DFT results

With GW (G0W0 from PBE), we obtain for HgBr2 (P42/nmc) (-3% biaxial strain in the (001) plane, other dimensions held) a calculated minimum direct band gap of 2.250 eV. Measurements on unstrained HgBr2 (Cmc21) find a band gap of 3.5 eV. Calculations on monoclinic ZrMo₂O₈ (C2/c) with HSE06@PBE yield a calculated minimum direct band gap of 4.724 eV. With r²SCAN+D3(BJ), we obtain for Na3Cl2Br (I4/mmm) (+3% biaxial strain in the (110) plane, other dimensions held) a calculated minimum direct band gap of 5.287 eV. With PBEsol+D3(BJ), we obtain for In₃GaSe₂S₂ (P3m1) (under biaxial strain of -3% in the (0001) plane) a calculated minimum direct band gap of 1.023 eV. Calculations on a freestanding sheet of Ga₂TeSe with HSE06@PBE yield a calculated minimum direct band gap of 1.987 eV. With GW (G0W0 from PBEsol), we obtain for cubic ZrO2 (Fm-3m) a calculated minimum direct band gap of 5.253 eV. Experiment gives ZrO2 (monoclinic, P21/c) a smallest direct gap of 5.3 eV (electron energy loss spectroscopy). Calculations on α-WO₃ (P4/nmm) (under biaxial strain of +1.6% in the (001) plane) with GW (G0W0 from PBE) yield a calculated minimum direct band gap of 1.049 eV. When unstrained WO3 (P21/c) is measured, the smallest direct gap is 3.5 eV (direct optical gap, photoelectrochemical). With GGA-PBEsol, we obtain for GeSi₇ (Pmm2) (applied [100]–[010] shear of +1.5%) a calculated minimum direct band gap of 0.493 eV. With HSE, we obtain for WMoO₄ (P6̄m2) (uniaxial strain ε = -0.5% along [11̄00]) a calculated minimum direct band gap of 2.055 eV. Calculations on Pb₂SnO₃ (P2₁/m) (uniaxial strain ε = -2.4% along [100]) with rev-vdW-DF2 yield a calculated minimum direct band gap of 1.885 eV. Calculations on B1 RbBr (uniaxial strain ε = -2% along [001]) with HSE06@PBE yield a calculated minimum direct band gap of 5.469 eV. In the lab, unstrained RbBr (rocksalt, Fm-3m) shows a band gap of 7.4 eV. Calculations on AlB₂N₃ (Fmm2) with LAK yield a calculated minimum direct band gap of 4.393 eV. Calculations on a freestanding sheet of Zn₂PCl with PBEsol+D3(BJ) yield a calculated minimum direct band gap of 0.390 eV. With HSE06@PBE, we obtain for a freestanding sheet of In₆TeS₂Se₃ (biaxial strain ε∥ = +1.2%) a calculated minimum direct band gap of 1.982 eV. With HSE06@PBE, we obtain for Cd₃ZnSe₂Te₂ (P3m1) a calculated minimum direct band gap of 0.923 eV. With GW (G0W0 from PBE), we obtain for CaTiO3 (P4mm) a calculated minimum direct band gap of 4.694 eV. Experimentally, CaTiO3 (orthorhombic perovskite, Pnma) has a smallest direct gap of 3.5 eV (Gamma-Gamma, approximate).